| crystal | symmetry | case | expt. | method | remark | result |
|---|---|---|---|---|---|---|
| CNbRuV | P-3m1 | - | - | rMS-RPBEl | - | density of states within about 0.2 eV of the Fermi energy 0.725 states/eV per atom |
| Bi2O4Sr | R-3m | +1.5% strain applied along the [11-20] axis | - | rVV10 | - | E_strain 0.555 meV per atom; applied uniaxial stress (σ > 0 for tension) 0.633 GPa |
| Cd2Hg2MgO5 | P1 | - | - | MACE-MPA-0 (machine-learned potential) | - | modulus of rigidity (Hill average) 18.84 GPa; VRH Young's modulus 52.91 GPa; maximum phonon frequency at Γ (simulation cell) 474.2 cm-1; Poisson's ratio (Voigt–Reuss–Hill average) 0.405; longitudinal sound velocity v_l (polycrystalline) 3.998 km/s; polycrystalline transverse sound velocity 1.600 km/s |
| AuLa2LiO2Se2 | P-4m2 | under biaxial strain of +0.8% in the (001) plane | - | revPBE0 | - | theoretical smallest direct gap 2.885 eV |
| As3Bi2GaIn4 | R3m | - | - | r2SCAN meta-GGA | - | formation energy from the elements -0.23 eV per atom |
| TaNb3CN3 | P3m1 | - | - | DFT-LDA | doubtful: it includes the strain energy of another functional's geometry | formation energy from the elements -0.97 eV per atom |
| dolomite CaMgC2O6 | R-3 | - | volume 10.69 Å³/atom (diffraction) | LDA+U | - | atomic volume 10.2 Å3/atom |
| D022 MoNi3 | I4/mmm | - | - | DFT (PBEsol) | - | lowest optical phonon frequency at Γ (imaginary shown as negative) 197.4 cm-1 |
| WPdPt | Cmcm | - | - | PET-OMat-S (machine-learned potential) | - | modulus of rigidity (Hill average) 107.0 GPa; VRH Young's modulus 281.1 GPa; Poisson's ratio (Voigt–Reuss–Hill average) 0.314; longitudinal sound velocity v_l (polycrystalline) 4.740 km/s; polycrystalline transverse sound velocity 2.469 km/s; elastic Debye temperature θ_D 331.3 K |
| Ag2CuW | Pmmm | - | - | optB88-vdW | - | atomic volume 15.8 Å3/atom |
| NbPt2 | I4/mmm | - | - | HSE06 hybrid DFT | - | density of states within about 0.2 eV of the Fermi energy 0.346 states/eV per atom; Fermi velocity averaged over the Fermi surface 5.996 10⁵ m/s; modulus of rigidity (Hill average) 86.70 GPa; VRH Young's modulus 234.4 GPa; elastic modulus C11 323.3 GPa; elastic modulus C12 272.1 GPa |
| Ta2RhSi2 | P4/mbm | - | - | OFR2 | - | density of states within about 0.2 eV of the Fermi energy 0.582 states/eV per atom |
| Heusler Cu2InZr | - | - | volume 16.15 Å³/atom (diffraction) | TPSS | - | atomic volume 16.2 Å3/atom |
| Ag2As2CaLa | P-3m1 | - | - | r2SCAN meta-GGA | - | formation energy from the elements -0.89 eV per atom |
| As2BaCoNi | I-4m2 | - | - | SevenNet-0 (machine-learned potential) | - | B_0 69 GPa |
| AlCuPt2 | Fm-3m | - | - | DFT (PBEsol) | - | formation energy from the elements -0.66 eV per atom |
| BiCs2S3SeY | Pm | - | - | DFT (PBEsol) | - | electron effective mass 0.37 m₀ |
| B2 AlFe | - | - | - | PBEsol+SOC | - | net magnetization 0.35 μ_B/atom |
| Ti2TaAlC2 | P3m1 | - | - | DFT (PBEsol) | without LO-TO splitting | highest optical phonon frequency at Γ 672 cm-1 |
| BaO4S | Cmcm | - | - | r2SCAN+D4 | - | electron effective mass 0.51 m₀ |
| AuCu5Sn2 | I4/mmm | on the lattice of AuCu5Ga2 | - | r2SCAN+SOC | - | theoretical E_gap 0.00 eV |
| AlO8ScTa2 | Imm2 | - | - | HSE06+BSE | - | E_B of the lowest-lying direct exciton 0.443 eV; refractive index at λ = 589 nm from the Bethe–Salpeter equation 2.264 |
| Mo3N4Nb | I4/mmm | - | - | r2SCAN meta-GGA | - | atomic volume 10.3 Å3/atom |
| AlAsIn4P4 | Imm2 | under biaxial strain of +3% in the (010) plane | - | DFT (PBEsol) | without LO-TO splitting | highest optical phonon frequency at Γ 372 cm-1 |